Simulation summary

compound & space group & case & measured & functional & remark & result \\
\hline
Ta3W2Mo & Cmmm & - & - & PET-OMat-S (machine-learned potential) & - & transverse acoustic velocity v$_{T}$ in polycrystalline form 2.161 km/s; Debye temperature from elastic constants 281.3 K \\
K$_{4}$ZnSb$_{2}$ & No. 166 & - & - & vdW-DF-cx & - & lowest optical-branch frequency at the BZ center (negative for an imaginary mode) 21.61 cm^-1 \\
TlIn4I5 & Immm & - & - & PBEsol & doubtful & electron band mass 0.24 m₀ \\
ordered In$_{0.5}$Ga$_{0.5}$As$_{0.25}$Sb$_{0.25}$P$_{0.5}$ & No. 6 & - & - & PET-OMAD-S (machine-learned potential) & without LO-TO splitting & highest Γ-point phonon frequency 347 cm^-1 \\
NbIrCo$_{2}$ & No. 123 & -0.8% biaxial strain in the (110) plane & - & PBEsol & without LO-TO splitting & highest Γ-point phonon frequency 247 cm^-1 \\
NaSbS & No. 11 & - & - & TASK & - & calculated direct band gap 0.426 eV \\
ZnPInS$_{4}$ & No. 74 & - & - & r2SCAN & - & formation energy from the elements -0.46 eV atom⁻¹ \\
NiPdIn2 & P4/mmm & - & - & r2SCAN & - & average DOS within approximately ±0.4 eV of the Fermi level 0.406 states/eV per atom; largest normal-mode wavenumber at the simulation cell's Brillouin-zone center 204.6 cm^-1; energy relative to the composition-weighted average of PdIn and NiIn in their Pm$\bar{3}$m forms 30.19 meV/atom \\
ordered Mo$_{0.5}$W$_{0.5}$Te$_{2}$ & No. 25 & - & - & PET-MAD-S 1.6 (machine-learned potential) & doubtful: it includes the strain energy of another functional's geometry & energy relative to the composition-weighted average of MoTe$_{2}$ and WTe$_{2}$ in their P$\bar{6}$m2 forms 3.447 meV/atom \\
Co3Ag2Ni & C2/m & - & - & PET-OMat-S (machine-learned potential) & without LO-TO splitting & highest Γ-point phonon frequency 248 cm^-1 \\
Rb$_{2}$HSeI & No. 11 & - & - & PBEsol & - & calculated band-gap energy 2.93 eV \\
TiO$_{3}$ & No. 63 & - & - & rev-vdW-DF2 & doubtful: it includes the strain energy of another functional's geometry & formation energy from the elements -2.34 eV atom⁻¹ \\
BaBi2O4 & R-3m & - & - & vdW-DF3-opt1 & - & hole effective mass (harmonic mean over directions) 1.065 m₀ \\
Se & No. 12 & at 4 GPa & Se (trigonal selenium, P3121) at ambient pressure: highest zone-centre phonon = 237 cm⁻¹ (single crystal, A1, Raman) & vdW-DF2 & without LO-TO splitting & highest Γ-point phonon frequency 164 cm^-1 \\
Sn$_{5}$C$_{3}$Ge$_{2}$ & No. 119 & - & - & MGGAC & - & average DOS within approximately ±0.2 eV of the Fermi level 0.079 states/eV per atom \\
Rb$_{2}$HfIBr$_{5}$ & No. 107 & +0.75% shear strain between [110] and [001] & - & AM05 & - & calculated direct band gap 2.687 eV \\
Bi$_{2}$STeF$_{2}$ & No. 156 & - & - & r²SCAN+D3(BJ) & - & electron band mass 0.44 m₀ \\
ordered In$_{0.2}$Al$_{0.8}$As$_{0.4}$Sb$_{0.6}$ & No. 8 & -1% uniaxial strain along [010] & - & PET-OMAD-S+D3(BJ) (machine-learned potential) & - & lowest optical-branch frequency at the BZ center (negative for an imaginary mode) 37.50 cm^-1 \\
α-V2O5 & Pmmn & +0.5% biaxial strain in the (001) plane & unstrained V2O5 (Pmmn): volume = 12.65 Å³/atom (diffraction) & MACE-MPA-0 (machine-learned potential) & doubtful: it relaxed to a cell whose proportions differ from the given one's by over 8% & atomic volume 14.4 Å^3/atom \\
V$_{3}$Mo$_{5}$ & No. 123 & - & - & BLYP & - & average DOS within approximately ±0.2 eV of the Fermi level 0.610 states/eV per atom \\
InGa2N2As & P3m1 & +3.6% biaxial strain in the (10-10) plane & - & r2SCAN & - & unit cell dimension c 9.167 Å; ρ$_{calc}$ 5.829 g/cm3; average nearest-neighbor distance 2.067 Å; shortest N–neighbor distance in the first coordination shell 1.960 Å; maximum distance from N to its first-shell neighbors 2.210 Å; strain perpendicular to the (10$\bar{1}$0) plane -2.752 % \\
Zr3NbC4 & Cmmm & - & - & HSE06 & - & calculated band-gap energy 0.00 eV \\
SnHfO$_{3}$ & No. 11 & - & - & PET-OMAD-S (machine-learned potential) & - & atomic volume 14.2 Å^3/atom \\
ordered Ti$_{0.75}$Hf$_{0.25}$ & No. 194 & - & - & r2SCAN & - & atomic volume 18.6 Å^3/atom \\
Hf2Ti4CN3 & C2 & - & - & PBEsol & - & average DOS within approximately ±0.4 eV of the Fermi level 0.381 states/eV per atom; Voigt–Reuss–Hill shear modulus 143.3 GPa; Hill-averaged Young's modulus 348.8 GPa; largest normal-mode wavenumber at the simulation cell's Brillouin-zone center 673.4 cm^-1; energy relative to the composition-weighted average of HfTi$_{2}$N$_{2}$ and HfTi$_{2}$C$_{2}$ in their Immm forms -19.68 meV/atom; Poisson's ratio (Hill) 0.217 \\
RuWO$_{5}$ & No. 38 & - & - & PBEsol & - & lowest optical-branch frequency at the BZ center (negative for an imaginary mode) 64.60 cm^-1 \\
LiScTe2 & P3m1 & - & - & vdW-DF-cx & - & calculated band-gap energy 0.70 eV \\
α-Sn & Fd-3m & +1% biaxial strain in the (111) plane & unstrained Sn (α, Fd-3m): band gap = 0.0 eV (0 K) & r²SCAN+SOC & - & calculated band-gap energy 0.00 eV \\
β-ZrSi & No. 63 & - & - & HSE06 & - & average DOS within approximately ±0.2 eV of the Fermi level 0.195 states/eV per atom; average band velocity magnitude at E$_{F}$ 6.269 10⁵ m/s \\
CuSiAsS & No. 160 & - & - & PBEsol & without LO-TO splitting & highest Γ-point phonon frequency 545 cm^-1 \\
YAlO$_{3}$ & No. 167 & - & YAlO3 (P63/mmc): volume = 12.34 Å³/atom (diffraction) & HSE06 & - & atomic volume 10.1 Å^3/atom \\
AlB$_{4}$N$_{3}$P$_{2}$ & No. 160 & -1% biaxial strain in the (0001) plane & - & r2SCAN & - & a 2.931 Å; unit cell dimension c 36.17 Å; ρ$_{calc}$ 3.224 g/cm3; average nearest-neighbor distance 1.712 Å; shortest B–neighbor distance in the first coordination shell 1.537 Å; maximum distance from B to its first-shell neighbors 1.955 Å \\